DFT results

rock-salt MgSe [Fm-3m]
functional: DFT (r2SCAN)
remark: without LO-TO splitting
maximum zone-center phonon frequency (no LO-TO splitting): 183 cm^-1

trigonal Cd3MgZn2O6 [P31m]
functional: MACE-MPA-0 (machine-learned potential)
remark: without LO-TO splitting
maximum zone-center phonon frequency (no LO-TO splitting): 523 cm^-1

rhombohedral InGaSe2 [R3m]
functional: PBE+D3(BJ)
remark: without LO-TO splitting
maximum zone-center phonon frequency (no LO-TO splitting): 263 cm^-1

trigonal MgZnO2 [P3m1], +1.6% biaxial strain in the (0001) plane
functional: DFT (PBE)
remark: without LO-TO splitting
maximum zone-center phonon frequency (no LO-TO splitting): 504 cm^-1

rhombohedral In2GaAlO6 [R3]
functional: MACE-MPA-0+D3(BJ) (machine-learned potential)
remark: without LO-TO splitting
maximum zone-center phonon frequency (no LO-TO splitting): 649 cm^-1

rhombohedral BiGaN2 [R-3m]
functional: optB88-vdW
remark: without LO-TO splitting
maximum zone-center phonon frequency (no LO-TO splitting): 440 cm^-1

trigonal PbHgSeTe [P3m1]
functional: DFT (r2SCAN)
remark: without LO-TO splitting
maximum zone-center phonon frequency (no LO-TO splitting): 150 cm^-1

wurtzite AlN [P63mc], -1.6% uniaxial strain along [0001]
functional: DFT (r2SCAN)
remark: without LO-TO splitting
maximum zone-center phonon frequency (no LO-TO splitting): 756 cm^-1
measured: AlN (F-43m): highest zone-centre phonon = 646 cm⁻¹ (film, infrared spectroscopic ellipsometry)

trigonal platinum disulfide (PtS2) [P-3m1], -0.8% uniaxial strain along [1-100]
functional: GFN1-xTB (tight binding)
remark: without LO-TO splitting
maximum zone-center phonon frequency (no LO-TO splitting): 445 cm^-1
measured: PtS2 (P-3m1): highest zone-centre phonon = 343 cm⁻¹ (film, Raman)

orthorhombic Mg3PAs [Pmm2]
functional: DFT (LDA)
remark: without LO-TO splitting
maximum zone-center phonon frequency (no LO-TO splitting): 374 cm^-1

trigonal PbSiN2 [P3m1]
functional: MACE-MPA-0+D3(BJ) (machine-learned potential)
remark: without LO-TO splitting
maximum zone-center phonon frequency (no LO-TO splitting): 829 cm^-1

WSSe, nanosheet, +1.6% biaxial strain in its plane
functional: GFN1-xTB (tight binding)
remark: without LO-TO splitting
maximum zone-center phonon frequency (no LO-TO splitting): 414 cm^-1

γ-InSe [R3m], +2% uniaxial strain along [0001]
functional: PBE+D3(BJ)
remark: without LO-TO splitting
maximum zone-center phonon frequency (no LO-TO splitting): 222 cm^-1
measured: unstrained InSe (gamma (layered), R3m): highest zone-centre phonon = 227 cm⁻¹ (Raman)

cubic boron phosphide, +3% biaxial strain in the (001) plane
functional: MACE-MPA-0 (machine-learned potential)
remark: without LO-TO splitting
maximum zone-center phonon frequency (no LO-TO splitting): 486 cm^-1
measured: unstrained BP (zinc blende, F-43m): highest zone-centre phonon = 794 cm⁻¹ (300 K, Raman scattering)

trigonal HgCdSTe [P3m1]
functional: DFT (LDA)
remark: without LO-TO splitting
maximum zone-center phonon frequency (no LO-TO splitting): 274 cm^-1

trigonal Al2PAs [P3m1], -4.5% biaxial strain in the (11-20) plane, other dimensions held
functional: DFT (PBEsol)
remark: without LO-TO splitting
maximum zone-center phonon frequency (no LO-TO splitting): 500 cm^-1